| crystal | method | V/N [Å³/atom] | observed |
|---|---|---|---|
| zinc-blende MgS | r2SCANh | 22.6 | MgS (Fm-3m): volume 17.61 Å³/atom (diffraction) |